Simulation summary

We ran r²SCAN on BeZn3Se4 (No. 6) (+1.6% (010) biaxial strain) and found that its total (electronic + ionic) dielectric constant is 9.2. When Li2O (No. 136) (-3.6% (110) biaxial strain) is calculated with r2SCAN+D3(BJ)-ATM, the total (electronic + ionic) dielectric constant is 7.0. When Li2O (Fm-3m) is measured, the static permittivity is 8.06 (by infrared reflectivity, on a single crystal). We ran GGA-PBEsol on InGaAl3As5 (No. 44) (remark: doubtful) and found that its total (electronic + ionic) dielectric constant is 13.4. We ran GGA-PBEsol on CsRbNaAlH6 (No. 216) (+1% (001) biaxial strain) and found that its total (electronic + ionic) dielectric constant is 8.9. We ran r2SCAN+D3(BJ) on Zn2SnGeP4 (I-4) (+3.6% shear strain between [100] and [001]) and found that its total (electronic + ionic) dielectric constant is 12.5. When K3Ag3Sb2 (R-3m) is calculated with GGA-PBEsol (remark: doubtful), the total (electronic + ionic) dielectric constant is 14.4. We ran GGA-PBEsol on SrCaSn2TeS3 (Pm) (remark: doubtful) and found that its total (electronic + ionic) dielectric constant is 31.2. When cubic ZnS is calculated with r2SCAN+D3(BJ)-ATM, the total (electronic + ionic) dielectric constant is 8.4. As measured, it has a static permittivity of 8.37 (sphalerite, 298 K, at 10 kHz). We ran r²SCAN on Na2WO4 (I-42m) and found that its total (electronic + ionic) dielectric constant is 3.9. In experiments on Na2WO4 (Fd-3m), the static permittivity is 5.6 (ceramic, microwave frequency). When Cs2AgCl7 (I4/mmm) is calculated with r2SCAN+D4 (remark: doubtful), the total (electronic + ionic) dielectric constant is 11.1. When RbC2O2 (No. 12) is calculated with r²SCAN (remark: doubtful: it relaxed to a cell whose proportions differ from the given one's by over 8%), the total (electronic + ionic) dielectric constant is 5.5. We ran GGA-PBEsol on NaAlSe2 (I4/mcm) and found that its total (electronic + ionic) dielectric constant is 12.6. We ran GGA-PBEsol on Li2LuO6Cl (R-3) (at 8 GPa) and found that its total (electronic + ionic) dielectric constant is 15.3. When β-Ga2Se3 (No. 9) (-0.8% (001) biaxial strain) is calculated with GGA-PBEsol (remark: doubtful), the total (electronic + ionic) dielectric constant is 12.4. We ran r²SCAN on baddeleyite-type TiO2 (under +1.5% shear between [100] and [010]) and found that its total (electronic + ionic) dielectric constant is 26.3. Experimentally, unstrained TiO2 (rutile, P42/mnm) has a static permittivity of 100 (ceramic). When K3Ta2BiO9 (No. 164) is calculated with r²SCAN (remark: doubtful: two programs disagree under PBEsol), the total (electronic + ionic) dielectric constant is 44.9.